{"compound": "ordered FeSe₀.₅Te₀.₅", "system": "two-dimensional structure", "method": "RPBE", "remark": "doubtful", "E_vac − EF [eV]": 4.58}
{"compound": "tetragonal AlBiLa₂O₆", "space_group": "#123", "method": "PBE", "enthalpy of formation [eV per atom]": -2.29}
{"compound": "rhombohedral Al₃Ba₃SiGe₂", "space_group": "#155", "system": "+4.5% (0001) biaxial strain", "method": "PBE", "volume per atom [Å^3/atom]": 30.3}
{"compound": "WVMo2S8", "space_group": "P-6m2", "method": "HSEsol", "magnetization M [μB per atom]": 0.08}
{"compound": "AlB₃N₂P₂", "system": "two-dimensional structure, +3% equibiaxial in-plane strain", "method": "PBEsol", "calculated bandgap [eV]": 1.95}
{"compound": "rhombohedral Ag₄Cr₃LiO₈", "space_group": "#166", "method": "PBE+U", "unit-cell parameter a [angstrom]": 6.187, "lattice constant c [angstrom]": 16.89}
{"compound": "1T-iron dichloride", "system": "initial space group C2/m", "method": "r2SCAN+rVV10", "remark": "doubtful: it includes the strain energy of another functional's geometry", "enthalpy of formation [eV per atom]": -1.11, "expt.": "FeCl2 (R-3m): formation enthalpy -341.8 kJ/mol, or -1.181 eV/atom (298 K, review of thermochemical data)"}
{"compound": "tetragonal Ti₃BaO₆", "space_group": "#123", "system": "pressure: 12 GPa", "method": "PBE", "remark": "doubtful: the run may have ended in a false, metastable or unconverged electronic or spin state", "volume per atom [Å^3/atom]": 11.4}
{"compound": "monoclinic ordered Cd₀.₅Zn₀.₅WO₄", "space_group": "#3", "system": "uniaxially strained by +2.4% along [100], zero transverse strain", "method": "PBE", "reciprocal of the direction-averaged inverse hole effective mass [m₀]": 2.342, "E_strain [meV/atom]": 3.842, "uniaxial tensile stress (negative in compression) [GPa]": 4.074}
{"compound": "PdNi3In2", "space_group": "P-6m2", "system": "-1.5% biaxial strain in the (0001) plane", "method": "PBEsol", "out-of-plane strain normal to (0001) [%]": 1.014}
{"compound": "rhombohedral HfZn₂GeO₆", "space_group": "#146", "method": "SevenNet-0 (machine-learned potential)", "c44 [GPa]": 78.57}
{"compound": "B2 GaNi", "system": "-3% biaxial strain parallel to (110), zero out-of-plane strain", "method": "PBE", "density of states within about 0.2 eV of the Fermi energy [states/eV per atom]": 0.397, "⟨vF⟩ [10⁵ m/s]": 7.631}
{"compound": "CrPSe4", "system": "sheet, +6% biaxial strain in its plane", "method": "PBE", "magnetization M [μB per atom]": 0.50}
{"compound": "fluorite titanium(IV) oxide", "method": "LDA", "reciprocal of the direction-averaged inverse hole effective mass [m₀]": 0.569, "expt.": "TiO2 (anatase, I41/amd): hole mass 0.8 m_e"}
{"compound": "monoclinic Li₃SbNi₂O₆", "space_group": "#15", "system": "+0.75% (100) biaxial strain", "method": "PET-OMat-S (machine-learned potential)", "E_strain [meV/atom]": 1.004, "mean biaxial stress (tension positive) [GPa]": 2.142}
{"compound": "rhombohedral graphite (carbon)", "space_group": "#166", "system": "initial space group C2/m", "method": "PET-OMAD-S (machine-learned potential)", "remark": "doubtful: it includes the strain energy of another functional's geometry", "relative total energy (R-3m phase taken as zero) [meV/atom]": -0.01}
{"compound": "monoclinic ordered MgSn₀.₅Si₀.₅N₂", "space_group": "#5", "method": "r2SCAN", "unit-cell parameter a [angstrom]": 10.06, "unit-cell parameter b [angstrom]": 4.702, "lattice constant c [angstrom]": 9.282, "mass per unit volume [g/cc]": 4.296, "mean NN distance [angstrom]": 1.891, "angle between the a and c axes of the conventional cell [deg]": 117.7}
{"compound": "4H-SnS2", "space_group": "P63mc", "method": "GW (G0W0@PBE)", "calculated direct band gap [eV]": 2.266, "expt.": "SnS2 (P-3m1): smallest direct gap 2.88 eV (optical measurement)"}
{"compound": "monoclinic VHfS₄", "space_group": "#11", "method": "PBE+U", "magnetization M [μB per atom]": 0.17}
{"compound": "InGaS2", "space_group": "P-6m2", "method": "LDA", "calculated direct band gap [eV]": 0.805}
{"compound": "tetragonal Ga₃Au", "space_group": "#139", "method": "optB86b-vdW", "remark": "doubtful: it includes the strain energy of another functional's geometry", "relative total energy (Amm2 phase taken as zero) [meV/atom]": 27.64}
{"compound": "tetragonal ZnSnO₂", "space_group": "#99", "method": "LDA", "remark": "doubtful", "reciprocal of the direction-averaged inverse hole effective mass [m₀]": 1.055}
{"compound": "PbSnSSe", "system": "two-dimensional structure, +0.75% equibiaxial in-plane strain", "method": "PBE", "remark": "doubtful", "IP [eV]": 3.87}
{"compound": "Cs2MgNiF6", "space_group": "P4/mmm", "method": "PBE+U", "unit-cell parameter a [angstrom]": 4.244, "lattice constant c [angstrom]": 8.482}
{"compound": "rock-salt NaCl", "space_group": "Fm-3m", "system": "+2% uniaxial strain along [001]", "method": "PBEsol", "volume per atom [Å^3/atom]": 22.2, "expt.": "unstrained NaCl (Fm-3m): volume 22.43 Å³/atom (diffraction)"}
{"compound": "trigonal ZrSi₅Ge₆", "space_group": "#156", "method": "r2SCAN", "calculated bandgap [eV]": 0.23}
{"compound": "γ-CuTi", "system": "pressure: 8 GPa", "method": "PET-OMAD-S (machine-learned potential)", "volume per atom [Å^3/atom]": 13.1, "expt.": "CuTi (P4/nmm) at ambient pressure: volume 14.22 Å³/atom (diffraction)"}
{"compound": "hexagonal cobalt monoselenide", "space_group": "#194", "method": "PET-OMat-S (machine-learned potential)", "volume per atom [Å^3/atom]": 14.7, "expt.": "volume 15.12 Å³/atom (diffraction)"}
{"compound": "Cs3KRb2Cl3Br3", "space_group": "Cmm2", "system": "+1.2% biaxial strain in the (010) plane", "method": "PBE", "distance from rubidium to the furthest atom in its first coordination sphere [angstrom]": 4.387, "out-of-plane strain normal to (010) [%]": -1.000}
{"compound": "nevskite (bismuth monoselenide)", "system": "-0.8% (0001) biaxial strain", "method": "SevenNet-l3i5+D3(BJ) (machine-learned potential)", "E_strain [meV/atom]": 0.549, "mean biaxial stress (tension positive) [GPa]": -0.387}
{"compound": "monoclinic Al₄NiPt₂Co", "space_group": "#6", "method": "r2SCAN", "volume per atom [Å^3/atom]": 13.2}
{"compound": "orthorhombic Si₂CN₄", "space_group": "#41", "system": "+1.2% (001) biaxial strain", "method": "GFN1-xTB (tight binding)", "remark": "doubtful", "reciprocal of the direction-averaged inverse hole effective mass [m₀]": 2.647}